First-principles data

Y3Sc2Al5B20 (No. 65) by DFT-r2SCAN => volume 9.8 A^3/atom
BaCoSi2O6 (C2/c) by r2SCAN+U => volume 14.2 A^3/atom
Sc5Al9Si4 (No. 12) by DFT-PBE => volume 17.3 A^3/atom
lithium hexafluoromanganate(IV) (No. 136) by DFT-PBE => volume 10.8 A^3/atom; vs lab value: Li2MnF6 (P-3m1): volume 10.44 Å³/atom (diffraction)
NaTl2BiF6 (No. 225) by r2SCAN+rVV10 => volume 17.5 A^3/atom
TmLuAu2 (No. 225) by DFT-PBE => volume 22.2 A^3/atom
Cs7PdAsP (No. 38) by DFT-r2SCAN => volume 76.3 A^3/atom
AgAuS (No. 4) by DFT-r2SCAN => volume 23.6 A^3/atom